Ag5Zn8 (I-43m): theory against experiment

Band gap: calculated: PBEsol 0.00 eV; PBE 0.00 eV; r²SCAN 0.00 eV | measured: 0 eV (metallic, no gap)
Formation energy: calculated: PBEsol -0.071 eV/atom; PET-MAD-S 1.6 (machine-learned potential) -0.043 eV/atom; r²SCAN -0.033 eV/atom | measured: -103 kJ/mol, or -0.0824 eV/atom (formation enthalpy, 298 K)
Volume: calculated: r²SCAN 15.42 Å³/atom; CHGNet 0.3.0 (machine-learned potential) 16.17 Å³/atom; PBEsol 15.09 Å³/atom | measured: 15.62 Å³/atom (diffraction)
Lattice constant a: calculated: PBEsol 9.227 Å | measured: 9.351 Å (D8_2); 9.349 Å (cubic); 9.34 Å (γ, cI52); 9.341 Å (γ-brass)